Crystal  Space group  lab value  Theory  V/N [Å³/atom]
gallium nitride  -  volume = 11.52 Å³/atom (diffraction)  GFN1-xTB (tight binding)  13
InAlN2  P3m1  -  DFT-r2SCAN  13